First-principles data

hybrid DFT (HSE06) predicts that LaScO₃ (R3̄c, #167) has a calculated bandgap energy of 5.81 eV. Experimentally, LaScO3 (Pnma) has a band gap of 6.0 eV (onset of optical conductivity).
DFT (r2SCAN) predicts that Sr₃Cu₄Ge₄ (Immm, #71) has an absorptive part of the interband relative permittivity at 0.5 eV of 50, an absorptive part of the interband relative permittivity at 0.75 eV of 25, an absorptive part of the interband relative permittivity at 1 eV of 26, an absorptive part of the interband relative permittivity at 1.25 eV of 15, an absorptive part of the interband relative permittivity at 1.5 eV of 15 and an absorptive part of the interband relative permittivity at 2 eV of 8.6.
DFT (r2SCAN) predicts that CoSnS (Pmn2₁, #31) (remark: metallic, and in good metals electrons carry most of the heat) has a K/μ of 1.61, a longitudinal sound velocity vL of 5.53 km/s, a transverse sound velocity of 3.22 km/s, a Debye velocity of 3.58 km/s, a Debye temp. of 417 K and a minimum phonon thermal conductivity of 1.0 W m⁻¹ K⁻¹.
DFT (r2SCAN) predicts that BaNiPdGa (R3m, #160) has a principal EFG component Vzz at the Ga site of 11.1 ×10²¹ V/m², an asymmetry parameter of the electric field gradient at Ga of 0.00, a Ga quadrupolar coupling magnitude of 45.8 MHz and a highest NQR transition frequency for Ga of 22.9 MHz.
DFT (r2SCAN) gives CaWO4 (Cmc21) an effective mass of electrons of 1.50 m₀.
DFT (r2SCAN) gives hexagonal Li₃P (P6₃/mmc, #194) a valence-band hole effective mass within the ab plane of 0.83 m₀ and a hole mass parallel to the c-axis of 2.4 m₀.
DFT (r2SCAN) predicts that ZrCoIrAl (F-43m) has a perceptual lightness L* of 72, an a* of -2, a CIELAB b* of -2 and a metric chroma C*ab of 3.
r2SCAN+U predicts that La₂MgCrO₆ (P1̄, #2) has a calculated minimum direct band gap of 0.83 eV.
DFT (r2SCAN) gives Sc₄IrPd₂ (R3̄m, #166) a density of states at the Fermi energy including spin-orbit interaction of 0.38 per eV per atom.
DFT (r2SCAN) predicts that MgZr₄Zn₅ (P4/mmm, #123) has a shear modulus G of 38.9 GPa, a Young's modulus of elasticity of 103 GPa, a negative ratio of transverse to axial strain of 0.32, a density of 6.54 g/cm^3, a bulk modulus (K) of 97.4 GPa and a universal anisotropy index A^U of 2.2.
r2SCAN+U predicts that SrInPuBr₆ (P3̄1c, #163) has a size of the spin moment per plutonium atom with spin-orbit interaction included of 4.65 μ_B and a net spin moment μS from a spin-orbit calculation of 4.86 μB per formula unit.
DFT (r2SCAN) gives La₂Ir₅B₄ (Fmmm, #69) a formation enthalpy of -0.81 eV/atom.
r2SCAN+rVV10 gives Rb₆ZnCl₈ (R3̄, #148) a convex hull distance ΔE_hull of 66 meV atom⁻¹, a cohesive energy of 3.23 eV/atom and a density of 3.11 g/cm^3.
hybrid DFT (HSE06) gives NaV2O5 (Pmn21) a calculated bandgap energy of 2.11 eV. In the lab, NaV2O5 (Pmmn) shows an optical gap of 0.9 eV (single crystal, 300 K, ellipsometry).
r2SCAN+rVV10 shifted to the HSE06 gap predicts that K₂AgYBr₆ (P2₁/c, #14) has a refractive index for 589 nm light polarised at an angle of 20° to the a-axis of 1.87, a refractive index along the b axis at 589 nm of 1.88 and a n (λ = 589 nm, E at 53° to c) of 1.88.
DFT (r2SCAN) predicts that NaRaCuF₆ (P312, #149) has a calculated bandgap energy of 2.25 eV.
DFT (r2SCAN) predicts that Ca₅In₄Ge (P4/mmm, #123) has an absorptive part of the interband relative permittivity at 3 eV of 8.4 and an absorptive part of the interband relative permittivity at 5 eV of 4.7.
DFT (r2SCAN) predicts that Mn2VSi (Fm-3m) has an unscreened Drude plasma frequency ħω_p of 3.18 eV, a lowest plasmon energy of 9.78 eV, an opaque-surface solar absorptance α_sol of 45 %, a T_lum (film thickness 10 nm) of 11 % and an average interband ε₂ between 800 and 2500 nm of 14.
DFT (r2SCAN) predicts that Mg₃Ni₂Ir₃B (P6̄2m, #189) has a closest Ir–B contact distance of 2.22 angstrom and a closest Mg–Ni contact distance of 2.55 angstrom.
r2SCAN+rVV10 predicts that BaSrMgPd (R3m, #160) has a principal EFG component Vzz at the Ba site of -3.47 ×10²¹ V/m², an asymmetry parameter of the electric field gradient at Ba of 0.00, a Ba quadrupolar coupling magnitude of 19.8 MHz, a highest NQR transition frequency for Ba of 9.89 MHz, a principal EFG component Vzz at the Sr site of 0.51 ×10²¹ V/m² and an asymmetry parameter of the electric field gradient at Sr of 0.00.
DFT (r2SCAN) gives TiPd₈In₂ (C2/m, #12) a perceptual lightness L* of 85, an a* of -1, a CIELAB b* of 4 and a metric chroma C*ab of 4.
r2SCAN+U+rVV10 gives KVCl₅ (Imm2, #44) a hole effective mass along [100] of 3.6 m₀, a hole effective mass along the b axis of 42 m₀ and a hole mass parallel to the c-axis of 44 m₀.
hybrid DFT (HSE06) predicts that CrMnBeAl (F4̄3m, #216) has a calculated bandgap energy of 0.00 eV.
DFT (r2SCAN) gives Ni₇Pd₂As₂ (P1̄, #2) an occupation n_4p per As atom of 3.7 and an EF-referenced center of mass of the occupied As 4p partial DOS of -5.58 eV.
DFT (r2SCAN) gives La₅Sc₅Si₆ (Amm2, #38) a volume per atom of 24.7 A^3/atom.
r2SCAN+SOC predicts that SrHfSiO₅ (C2/c, #15) has a spin splitting of the valence band of 0.00 meV, a spin-splitting coefficient αVB of 0.00 eV Å, a SOC-induced conduction-band spin splitting of 0.00 meV and a conduction-band spin-splitting coefficient α of 0.00 eV Å.
r2SCAN+rVV10 predicts that Ba₂YSb₂ (Ibam, #72) has a principal EFG component Vzz at the Sb site of 6.85 ×10²¹ V/m², an asymmetry parameter of the electric field gradient at Sb of 0.35, a Sb quadrupolar coupling magnitude of 90.0 MHz and a highest NQR transition frequency for Sb of 26.4 MHz.
r2SCAN+rVV10 predicts that gypsum (CaSO₄·2H₂O) has a formation enthalpy of -1.74 eV/atom. Experiment gives CaSO4·2H2O (C2/c) a formation enthalpy of -483.42 kcal/mol for CaSO4(H2O)2 (selenite, 298 K).
DFT (r2SCAN) predicts that LaGa₄Al₂ (Immm, #71) has a C_abs/V of a small sphere in water (400–700 nm) of 10 μm²/μm³ and a C_abs/V of a small sphere in water (700–1350 nm) of 2.8 μm²/μm³.
r2SCAN+U gives Sr₄CuFe₃O₁₂ (Im3̄m, #229) a bulk modulus of 148 GPa.
r2SCAN+rVV10 predicts that TeSe₂ (C2/m, #12) has a convex hull distance ΔE_hull of 58 meV atom⁻¹, a cohesive energy of 2.59 eV/atom, a density of 4.92 g/cm^3 and a ΔHf (incl. SOC) of 0.044 eV/atom.
DFT (r2SCAN) gives La₂Co₂SiC (Immm, #71) a net spin moment of 0.00 Bohr magnetons per atom.